Simulation summary

rev-vdW-DF2 run on aluminium antimonide (P4/nmm, #129) finished: average volume per atom = 23.1 A^3/atom; vs observed: AlSb (F-43m): volume 28.86 Å³/atom (diffraction)